Calculated properties

[optB88-vdW] hafnium triselenide [P2₁/m, monoclinic], lutetium at the hafnium position, on 1 of 8 sublattice sites (remark: doubtful: it includes the strain energy of another functional's geometry): substitution energy = 0.13 eV
[DFT-HSE06] Mg₂YPd₄Al (101̄0) surface [R3̄m, rhombohedral], 6.5 Å slab: calculated band gap = 0.00 eV
[r2SCAN+D3(BJ)] TaMo2S6 [Cm], sheet, 2 layers: cleavage energy = 0.51 J/m²
[DFT-PBEsol] Y2Pt2Bi [P4/mbm], (100) surface, 7.9 Å film: surface energy = 1.31 J/m²
[DFT-PBEsol] V₄GeSiN₂ (112̄0) surface [P6̄m2, hexagonal], 7.3 Å slab: calculated band gap = 0.00 eV
[PET-MAD-S 1.6 (machine-learned potential)] Hf₂Rh₂In (101) surface [P4/mbm, tetragonal], 10.3 Å slab: surface energy = 1.93 J/m²
[DFT-PBEsol] Y₂TaNbSi₂ [P4̄m2, tetragonal], neutral vacancy on the yttrium sublattice, 24-atom supercell, referenced to the pure elements: formation energy = 3.64 eV
[DFT-PBEsol] Hg₄ZnS₅ [I4̄m2, tetragonal]: calculated band gap = 0.00 eV
[DFT-PBEsol] Rb₂TeCl₂Br₄ (101) surface [I4/m, tetragonal], 6.1 Å slab: electron affinity = 3.76 eV
[DFT-PBEsol] In₂GaAlTe₄ (100) surface [I4̄2m, tetragonal], 4.1 Å slab: calculated smallest direct gap = 0.703 eV
[DFT-r2SCAN] Ir₂Cu₃Al₅ [C2/m, monoclinic]: density of states within about 0.4 eV of the Fermi level = 0.291 states/eV per atom
[DFT-HSE06] BaSr₄O₅ (010) surface [C2/m, monoclinic], 3.7 Å slab: surface energy = 0.81 J/m²
[HISS] CaY₂Ru (110) surface [P4/mmm, tetragonal], 12.0 Å slab: calculated band gap = 0.00 eV
[PBEsol+SOC] BaIn₂O₄ [Fd3̄m, cubic], neutral vacancy on the barium sublattice, periodic cell with 28 atoms: calculated widest gap near the Fermi level = 1.262 eV, calculated gap between filled and empty levels = 0.000 eV [lab value: undoped BaIn2O4 (monoclinic, P21/c): band gap 2.8 eV (powder, diffuse reflectance)]
[DFT-HSE06] Hf₂PSe [R3m, rhombohedral], arsenic at the phosphorus position, x_As = 25%: density of states within about 0.4 eV of the Fermi level = 0.486 states/eV per atom
[DFT-HSE06] Hf₄RhCu [P4/mmm, tetragonal], neutral rhodium-on-hafnium antisite (next to 9 Hf and 4 Rh), periodic cell with 24 atoms: density of states within about 0.4 eV of the Fermi level = 0.533 states/eV per atom